{"formula": "orthorhombic HfWPd₂Si₂", "sg": "Pmn2₁", "xc": "HSE06", "V/N [Å³ per atom]": 15.0}
{"formula": "monoclinic Mg₃SnSTeSe₂", "sg": "Cm", "xc": "PET-MAD-S 1.6 (machine-learned potential)", "V/N [Å³ per atom]": 23.2}
{"formula": "tetragonal ordered Ni₃In₀.₅Al₀.₅", "sg": "P4/mmm", "xc": "PBEsol", "V/N [Å³ per atom]": 11.7}
{"formula": "monoclinic ordered Sc₃Hf₀.₅Zr₀.₅O₆", "sg": "Pm", "xc": "MACE-MPA-0 (machine-learned potential)", "V/N [Å³ per atom]": 11.2}
{"formula": "monoclinic ordered Si₀.₅Ge₀.₅C", "sg": "Cm", "xc": "r2SCAN", "V/N [Å³ per atom]": 11.1}
{"formula": "monoclinic IrNiAg₅", "sg": "Cm", "xc": "PBEsol", "V/N [Å³ per atom]": 15.3}
{"formula": "orthorhombic Pd₂Se₃", "sg": "Pbcn", "xc": "r2SCAN", "V/N [Å³ per atom]": 19.7}
{"formula": "trigonal MgZn₂F₆", "sg": "P-31m", "xc": "r2SCAN", "V/N [Å³ per atom]": 11.1}
{"formula": "Sr2InGa3O8", "sg": "R-3m", "xc": "r2SCAN+D3(BJ)-ATM", "V/N [Å³ per atom]": 13.1}
{"formula": "Ca6Cu2PdAu3", "sg": "Cmmm", "xc": "HSEsol", "V/N [Å³ per atom]": 22.7}
{"formula": "Al2Ga4NP3As2", "sg": "Pm", "xc": "PET-MAD-S 1.6 (machine-learned potential)", "V/N [Å³ per atom]": 19.4}
{"formula": "orthorhombic NbIrB₃", "sg": "Cmcm", "xc": "r2SCAN", "V/N [Å³ per atom]": 9.6}
{"formula": "hexagonal MnCrIr₆", "sg": "P-6m2", "xc": "SevenNet-0 (machine-learned potential)", "V/N [Å³ per atom]": 13.8}
{"formula": "hexagonal Zr₆FeAs₂", "sg": "P-62m", "xc": "PBEsol", "V/N [Å³ per atom]": 18.7}
{"formula": "Ga3PSb2", "sg": "P3m1", "xc": "PBEsol", "V/N [Å³ per atom]": 25.6}
{"formula": "monoclinic ordered CaAlSi₀.₅Ge₀.₅O₄F", "sg": "C2", "xc": "PBE0", "V/N [Å³ per atom]": 11.1}
{"formula": "rhombohedral Al₂MoW₄", "sg": "R-3m", "xc": "EAM (force field)", "V/N [Å³ per atom]": 16.5}
{"formula": "InTaO4", "sg": "Cmmm", "xc": "PBEsol", "V/N [Å³ per atom]": 12.3, "expt.": "InTaO4 (P2/c): volume 11.98 Å³/atom (diffraction)"}
{"formula": "orthorhombic Sr₃In₂P₄", "sg": "Pnnm", "xc": "SevenNet-l3i5 (machine-learned potential)", "V/N [Å³ per atom]": 27.5}
{"formula": "tetragonal La₂Sb", "sg": "I4/mmm", "xc": "r2SCAN", "V/N [Å³ per atom]": 33.0, "expt.": "volume 32.32 Å³/atom (diffraction)"}
{"formula": "cubic Hf₃V", "sg": "Fm-3m", "xc": "PET-OMat-S (machine-learned potential)", "V/N [Å³ per atom]": 20.3}
{"formula": "orthorhombic ordered Sr₂Mo₀.₅W₀.₅O₄", "sg": "Cmmm", "xc": "AM05", "remark": "doubtful", "V/N [Å³ per atom]": 14.0}
{"formula": "Li2B2Se3S", "sg": "C2", "xc": "rMS-RPBEl", "V/N [Å³ per atom]": 17.4}
{"formula": "monoclinic ordered InBiS₀.₅Se₀.₅Te₂", "sg": "Cm", "xc": "LDA", "V/N [Å³ per atom]": 28.9}
{"formula": "orthorhombic Ga₂Mg₃Bi₃", "sg": "Fmmm", "xc": "PET-MAD-S 1.6 (machine-learned potential)", "V/N [Å³ per atom]": 24.7}
{"formula": "orthorhombic Ru₂Ni₃Al₂Si₃", "sg": "Amm2", "xc": "r2SCAN", "V/N [Å³ per atom]": 11.8}
{"formula": "tetragonal FrLiPo", "sg": "P4/nmm", "xc": "HSE06", "V/N [Å³ per atom]": 39.2}
{"formula": "SrCaPb2Te4", "sg": "P2/m", "xc": "PET-OMAD-S (machine-learned potential)", "V/N [Å³ per atom]": 34.0}
{"formula": "cubic ordered SrZr₀.₅Ti₀.₅O₃", "sg": "Fm-3m", "xc": "rigid-ion Morse (force field)", "V/N [Å³ per atom]": 13.1}
{"formula": "orthorhombic AlBiO₄", "sg": "Cmmm", "xc": "PBEsol", "V/N [Å³ per atom]": 11.3}
{"formula": "monoclinic Ti₄Mo", "sg": "P2₁/m", "xc": "PBEsol", "V/N [Å³ per atom]": 16.1}
{"formula": "RuSn8", "sg": "P-62m", "xc": "rev-vdW-DF2", "V/N [Å³ per atom]": 27.2}